First-principles data

With rVV10, we obtain for RuSF (space group P3m1, no. 156) (remark: without LO-TO splitting) a highest phonon wavenumber at q = 0 (without LO–TO splitting) of 386 cm-1.
Calculations on Ge6S5Se (space group P-3m1, no. 164) with MACE-MPA-0 (machine-learned potential) (remark: without LO-TO splitting) yield a highest phonon wavenumber at q = 0 (without LO–TO splitting) of 237 cm-1.
Calculations on Rb2MnF5Br (space group I4mm) with PBEsol (remark: without LO-TO splitting) yield a highest phonon wavenumber at q = 0 (without LO–TO splitting) of 601 cm-1.
Calculations on TiHfSSe3 (space group P3m1, no. 156) (under 1 GPa pressure) with r²SCAN+rVV10 (remark: without LO-TO splitting) yield a highest phonon wavenumber at q = 0 (without LO–TO splitting) of 327 cm-1.
Calculations on Co7Cu (space group Fm-3m, no. 225) with EAM (force field) (remark: without LO-TO splitting) yield a highest phonon wavenumber at q = 0 (without LO–TO splitting) of 314 cm-1.
With PBEsol, we obtain for Ga5Sb3N6As2 (space group P3m1) (on the lattice of Ga5Al3N6As2) (remark: without LO-TO splitting) a highest phonon wavenumber at q = 0 (without LO–TO splitting) of 802 cm-1.
Calculations on AuZn5 (space group P-62m, no. 189) (under 2.5 GPa pressure) with r2SCAN (remark: without LO-TO splitting) yield a highest phonon wavenumber at q = 0 (without LO–TO splitting) of 215 cm-1.
With PET-OMAD-S (machine-learned potential), we obtain for CsCl-type NiAl (remark: without LO-TO splitting) a highest phonon wavenumber at q = 0 (without LO–TO splitting) of 297 cm-1.
Calculations on AgCd2GaSe4 (space group I-42m, no. 121) with PET-OMAD-S (machine-learned potential) (remark: without LO-TO splitting) yield a highest phonon wavenumber at q = 0 (without LO–TO splitting) of 231 cm-1.
Calculations on CaO2 (space group Cmcm, no. 63) (constrained to the SrO2 lattice) with PET-OMat-S (machine-learned potential) (remark: without LO-TO splitting) yield a highest phonon wavenumber at q = 0 (without LO–TO splitting) of 825 cm-1.
Calculations on orthorhombic perovskite SrZrO3 (space group Pnma, no. 62) with PBEsol (remark: without LO-TO splitting) yield a highest phonon wavenumber at q = 0 (without LO–TO splitting) of 776 cm-1.
Calculations on CsGaS2 (space group C2, no. 5) (constrained to the CsGaSe2 lattice) with PBEsol (remark: without LO-TO splitting) yield a highest phonon wavenumber at q = 0 (without LO–TO splitting) of 372 cm-1.
With PBEsol, we obtain for LuCo2Ge2 (space group I4/mmm, no. 139) (-1.5% uniaxial strain parallel to [001]) (remark: without LO-TO splitting) a highest phonon wavenumber at q = 0 (without LO–TO splitting) of 320 cm-1.
Calculations on Sc4BSe3 (space group Cmmm, no. 65) with PBEsol (remark: without LO-TO splitting) yield a highest phonon wavenumber at q = 0 (without LO–TO splitting) of 481 cm-1.
With PBEsol, we obtain for In2AlAs2Sb (space group I-4m2, no. 119) (under 4.5 GPa pressure) (remark: without LO-TO splitting) a highest phonon wavenumber at q = 0 (without LO–TO splitting) of 352 cm-1.
With PBEsol, we obtain for chalcopyrite AgInTe2 (-0.8% (100) biaxial strain) (remark: without LO-TO splitting) a highest phonon wavenumber at q = 0 (without LO–TO splitting) of 166 cm-1. When unstrained AgInTe2 (I-42d) is measured, the highest zone-centre phonon is 168 cm⁻¹ (far-infrared reflectivity).
With HSE06, we obtain for LuCuSi (space group P63mc, no. 186) (remark: without LO-TO splitting) a highest phonon wavenumber at q = 0 (without LO–TO splitting) of 319 cm-1.
With PET-MAD-S 1.6 (machine-learned potential), we obtain for ZrCuInAl (space group Pmmm, no. 47) (remark: without LO-TO splitting) a highest phonon wavenumber at q = 0 (without LO–TO splitting) of 330 cm-1.
Calculations on CdHg4Zn3Te8 (space group R3m, no. 160) with PBEsol (remark: without LO-TO splitting) yield a highest phonon wavenumber at q = 0 (without LO–TO splitting) of 184 cm-1.
With HSE06, we obtain for Ta2VSi2Ge (space group Cmmm, no. 65) (remark: without LO-TO splitting) a highest phonon wavenumber at q = 0 (without LO–TO splitting) of 435 cm-1.
With HSE06, we obtain for L12 TiRh3 (+1.5% uniaxial strain parallel to [111]) (remark: without LO-TO splitting) a highest phonon wavenumber at q = 0 (without LO–TO splitting) of 241 cm-1.
With HSE06, we obtain for Y3Ru2In (space group P4/mmm, no. 123) (+2% biaxial (110) strain at constant perpendicular cell length) (remark: without LO-TO splitting) a highest phonon wavenumber at q = 0 (without LO–TO splitting) of 210 cm-1.
With r2SCAN, we obtain for Cs5CuO2Te (space group P4/mmm, no. 123) (under 1.5 GPa pressure) (remark: without LO-TO splitting) a highest phonon wavenumber at q = 0 (without LO–TO splitting) of 634 cm-1.
Calculations on LiMgLaPd2 (space group I-4m2, no. 119) (+1.6% uniaxial strain parallel to [100]) with PBEsol (remark: without LO-TO splitting) yield a highest phonon wavenumber at q = 0 (without LO–TO splitting) of 385 cm-1.